Simulation summary

When Al3PAsSb [C2221] is calculated with PET-OMat-S+D3(BJ) (machine-learned potential), the volume is 23.7 Å³/atom.
We ran LAK on AlTi₅ [P-6m2] (under 10 GPa) and found that its volume is 16.4 Å³/atom.
When Cd₂AlPN₄ [Pmn2₁] is calculated with GGA-PBEsol, the volume is 12.0 Å³/atom.
We ran r²SCAN on MgPb₂Se₃ [P-3m1] (-2.4% isotropic strain within the (0001) plane) and found that its volume is 25.7 Å³/atom.
When CaSn₂ [P-3m1] ([11-20] axis strained uniaxially by +1.5%) is calculated with optPBE-vdW, the volume is 31.1 Å³/atom.
We ran HISS on wurtzite-derived Zn₃MoN₄ and found that its volume is 12.0 Å³/atom. Measurements on it find a volume of 12.33 Å³/atom (295 K, diffraction).
We ran SevenNet-0 (machine-learned potential) on YZr₂N₃ [I4/mmm] (-1% isotropic strain within the (001) plane) and found that its volume is 12.9 Å³/atom.
We ran r²SCAN on KSrHgSb [F-43m] and found that its volume is 33.3 Å³/atom.
We ran MS2 on CaCN₂ [R-3m] and found that its volume is 14.5 Å³/atom. Experiment gives CaCN2 (R-3m) a volume of 14.54 Å³/atom (diffraction).
When Ti₂PtNiGe₂ [R3m] is calculated with r²SCAN, the volume is 16.2 Å³/atom.
We ran GGA-PBEsol on LaZn₂Ge₂ [P-3m1] and found that its volume is 21.3 Å³/atom.
We ran GGA-PBEsol on K₃Ca₂F₇ [I4/mmm] and found that its volume is 17.8 Å³/atom.
When Ta₅WCN₅ [P3m1] is calculated with r2SCAN+SOC, the volume is 10.8 Å³/atom.
When NiPt₃Si₈ [Pm-3m] is calculated with vdW-DF2, the volume is 17.3 Å³/atom.
We ran rev-vdW-DF2 on Hf₂CN [Pmma] and found that its volume is 12.0 Å³/atom.
We ran HSE06 on InAu2Sb [R-3m] (+0.8% uniaxial strain along [1-100]) and found that its volume is 23.0 Å³/atom.
When ZrS2 [R-3m] (+3% biaxial strain in the (0001) plane) is calculated with MACE-MPA-0+D3(BJ) (machine-learned potential), the volume is 23.7 Å³/atom.
When CTe₂ [Pa-3] is calculated with rVV10, the volume is 35.0 Å³/atom.
When BaSr2CaPd [P4/mmm] is calculated with MS-PBEl, the volume is 45.7 Å³/atom.
We ran HSE06 on Pd₄Sn [P2/m] and found that its volume is 17.4 Å³/atom.
When SrPd2P2 [I4/mmm] is calculated with SevenNet-0 (machine-learned potential), the volume is 18.0 Å³/atom. When SrPd2P2 (I4/mmm) is measured, the volume is 17.48 Å³/atom (diffraction).
When ordered PbSe₀.₅Te₀.₅ [C2/m] is calculated with LDA, the volume is 29.5 Å³/atom.
When TaRhSn [F-43m] is calculated with PET-OMAD-S (machine-learned potential), the volume is 19.1 Å³/atom.
We ran optB88-vdW on MgTe [Fm-3m] and found that its volume is 27.2 Å³/atom. Experiment gives MgTe (P63mc) a volume of 33.00 Å³/atom (diffraction).
When YCo₃B₂ [P6/mmm] is calculated with TM, the volume is 10.6 Å³/atom. In experiments on it, the volume is 11.18 Å³/atom (diffraction).
We ran r²SCAN on Nb₃WAl₂ [P4/mmm] and found that its volume is 16.8 Å³/atom.
We ran r²SCAN on CuAgHgSnS₄ [I-4] and found that its volume is 22.9 Å³/atom.
When W2MoS5Se [Cm] is calculated with PET-OMAD-S+D3(BJ) (machine-learned potential), the volume is 16.8 Å³/atom.
When TaSb₂ [I4/mmm] is calculated with PET-OMat-S (machine-learned potential), the volume is 21.8 Å³/atom.
When AuZnGe [F-43m] is calculated with vdW-DF3-opt1, the volume is 18.7 Å³/atom.
When scheelite-type BaWO₄ [I4₁/a] (under 4.5 GPa) is calculated with r²SCAN, the volume is 15.8 Å³/atom.
When RbMgH₂F [P4/mmm] is calculated with r²SCAN, the volume is 13.6 Å³/atom.